Simulation summary

MnAl2CrN4 (I-4) / r2SCAN / theoretical min. direct gap: 0.97 eV
Sn2GeO6 (P42/mnm) / HSE06 / theoretical min. direct gap: 2.94 eV
AgHg2GaTe4 (Pmn21) / HSE06+D3 / theoretical min. direct gap: 0.77 eV / theoretical band gap with SOC: 0.51 eV / mass per unit volume: 7.23 g cm⁻³ / energy above the convex hull of competing phases: 9 meV per atom
MgZn7Pd4O12 (P-4m2) / HSE06 / theoretical min. direct gap: 1.86 eV
Cd3Si2As2Te4 (I-42d) / r²SCAN+rVV10 / theoretical min. direct gap: 1.35 eV
HfTiO4 (I41/amd) / r2SCAN / theoretical min. direct gap: 4.08 eV
β-AgBiSe2 / r²SCAN+rVV10 / theoretical min. direct gap: 1.15 eV
SnTe (P63mc) / HSE06 / theoretical min. direct gap: 0.69 eV; vs experiment: SnTe (NaCl type, Fm-3m): band gap = 0.3 eV
Tl2BaTe2 (R-3m) / HSE06 / theoretical min. direct gap: 2.13 eV / theoretical band gap with SOC: 1.57 eV
Ag9Si2O8(NO3) (P1) / HSE06 / theoretical min. direct gap: 1.63 eV
Ba2HfO4 (I4/mmm) / HSE06 / theoretical min. direct gap: 5.07 eV / mass per unit volume: 7.36 g cm⁻³ / energy above the convex hull of competing phases: -11 meV per atom
HfTi2O6 (P42/mnm) / HSE06 / theoretical min. direct gap: 3.88 eV / theoretical band gap with SOC: 3.77 eV / mass per unit volume: 6.20 g cm⁻³ / energy above the convex hull of competing phases: 51 meV per atom
Cs2TlInAs2 (Ibam) / HSE06 / theoretical min. direct gap: 1.06 eV / theoretical band gap with SOC: 0.47 eV
Zn2Be11S12 (I-4m2) / HSE06 / theoretical min. direct gap: 1.74 eV
BaMgF4 (Cmc21) / HSE06 / theoretical min. direct gap: 9.34 eV; vs experiment: optical gap = 9.5 eV (absorption onset from transmission and excitation spectra)
MgIn2S4 (R-3m) / r²SCAN+rVV10 / theoretical min. direct gap: 1.81 eV
MgCd4Ge2Te4Se3 (P3m1) / r2SCAN / theoretical min. direct gap: 1.23 eV
cubic pyrochlore Y2Ge2O7 / r2SCAN / theoretical min. direct gap: 4.29 eV
NF3 (R3c) / rev-vdW-DF2 / theoretical min. direct gap: 6.25 eV
MgIn2SnP4 (I-42m) / r²SCAN+rVV10 / theoretical min. direct gap: 1.46 eV
lizardite (Mg3Si2O5(OH)4) (P31m) / HSE06 / theoretical min. direct gap: 6.28 eV
Ge2Bi2Po3Te2 (P-3m1) / r²SCAN+D4 / theoretical min. direct gap: 0.53 eV / theoretical band gap with SOC: 0.00 eV
WMoS4 (P-6m2) / HSE06+D3 / theoretical min. direct gap: 2.07 eV / theoretical band gap with SOC: 1.19 eV / mass per unit volume: 6.76 g cm⁻³ / energy above the convex hull of competing phases: 0 meV per atom; vs experiment: WMoS4 (alloy, P63/mmc): smallest direct gap = 1.85 eV (photoluminescence), band gap = 1.4 eV (photoluminescence at ambient conditions)
calciborite (CaB2O4) (Pccn) / HSE06 / theoretical min. direct gap: 7.92 eV